We ran HSE06@PBE on BaSnHf2O6 in P4/mmm, no. 123 (under an applied pressure of 10 GPa) and found that its calculated minimum vertical band gap is 4.309 eV.
When Cd2OFCl in Cmme, no. 67 (lattice parameters set to Pb2OFCl values) is calculated with HSE06@PBE, the calculated minimum vertical band gap is 2.346 eV.
We ran revPBE+D3(BJ) on ordered Ge0.5Si0.5O2 in P6_3, no. 173 and found that its calculated minimum vertical band gap is 4.450 eV.
When open-framework Si (Si24) (-2.25% (001) biaxial strain) is calculated with PBE, the calculated minimum vertical band gap is 0.498 eV. As measured, unstrained Si (Cmcm) has a smallest direct gap of 1.51 eV (single crystal, optical absorption).
We ran HSE06+D3(BJ)-ATM on GeSi4C5 in R3m (on the lattice of SnSi4C5) and found that its calculated minimum vertical band gap is 3.648 eV.
When Sn4S2TeSe in Pm, no. 6 is calculated with HSE06@PBE, the calculated minimum vertical band gap is 1.053 eV.
We ran PBE on YInGeSiO7 in P1, no. 1 and found that its calculated minimum vertical band gap is 3.102 eV.
We ran GW (G0W0@PBE) on cubic perovskite BaZrO3 (+2% (111) biaxial strain) and found that its calculated minimum vertical band gap is 4.545 eV. Measurements on unstrained BaZrO3 (cubic perovskite, Pm-3m) find a smallest direct gap of 4.89 eV (UV-visible transmittance).
When NaBaZrTaO6 in F-43m, no. 216 is calculated with optB88-vdW, the calculated minimum vertical band gap is 2.600 eV.
When 27R-SiC in R3m, no. 160 (under uniaxial strain of -1% in the [1-100] direction) is calculated with GFN1-xTB (tight binding), the calculated minimum vertical band gap is 3.102 eV. As measured, unstrained SiC (3C, F-43m) has a smallest direct gap of 5.8 eV (X5v-X1c critical point transition, assigned with band calculation, reflectivity).
We ran PBEsol+U on SrCeO3 in P3m1, no. 156 (-3% equibiaxial strain in (0001), other strain components zero) and found that its calculated minimum vertical band gap is 2.587 eV.
We ran LDA (VWN) on Ge4SSe2Te in Pm, no. 6 and found that its calculated minimum vertical band gap is 0.701 eV.
When BiInS2Te in Imm2, no. 44 is calculated with PBE, the calculated minimum vertical band gap is 1.425 eV.
When InGaO3 II (-4.5% equibiaxial strain in (11-20), other strain components zero) is calculated with HSE06@PBE, the calculated minimum vertical band gap is 4.502 eV. As measured, unstrained InGaO3 (β-Ga2O3 type, C2/m) has a band gap of 3.3 eV (approximate).
We ran LDA on TiHfO4 in Cmmm (-0.8% biaxial strain in the (001) plane) and found that its calculated minimum vertical band gap is 2.254 eV.
When Sr2OI2 in Ibam (+0.5% biaxial strain in the (100) plane) is calculated with GLLB-SC, the calculated minimum vertical band gap is 6.115 eV.
We ran LDA on Pb3GeO4 in Cm, no. 8 (under an applied pressure of 3 GPa) and found that its calculated minimum vertical band gap is 1.425 eV.
When GaBP2 in P3m1 is calculated with HSE06@PBE, the calculated minimum vertical band gap is 1.851 eV.
We ran RPBE on LiGaO2 in P4_12_12, no. 92 and found that its calculated minimum vertical band gap is 3.072 eV. In experiments on LiGaO2 (orthorhombic, Pna21), the band gap is 5.6 eV.
We ran PBE0@PBE on YLuAl2O6 in I-42m, no. 121 and found that its calculated minimum vertical band gap is 6.402 eV.
When Zr3HfO8 in P-4m2 (+0.75% biaxial strain in the (001) plane) is calculated with GW (G0W0@PBE), the calculated minimum vertical band gap is 5.633 eV.
When LiGe2N3 in Cmc2_1, no. 36 (lattice parameters set to LiSi2N3 values) is calculated with SCAN, the calculated minimum vertical band gap is 4.047 eV. Experimentally, LiGe2N3 (Cmc21) has an optical gap of 3.9 eV (at room temperature, by diffuse reflectance, on a powder).
We ran B3LYP on ordered Sn0.75Si0.25O2 in P2/m, no. 10 and found that its calculated minimum vertical band gap is 3.126 eV.
We ran PBE on B3 AlP and found that its calculated minimum vertical band gap is 3.073 eV. In the lab, it shows a smallest direct gap of 3.63 eV (zincblende, 4 K, optical).